First-principles data

crystal & space group & theory & electron-phonon resistivity at 300 K [micro-ohm cm] & measured \\
\hline
rhombohedral SrMg$_2$Pt & R3m & DFT (PBEsol) & 20 & - \\
hafnium indium carbide MAX phase & P6$_3$/mmc & r2SCAN meta-GGA & 12 & resistivity = 20 μΩ cm (polycrystal, 295 K) \\
tetragonal BaZn$_2$PtAu & I4mm & DFT (PBEsol) & 20 & - \\
orthorhombic ordered Hf$_{0.5}$Zr$_{0.5}$B$_2$ & Immm & r2SCAN meta-GGA & 5 & - \\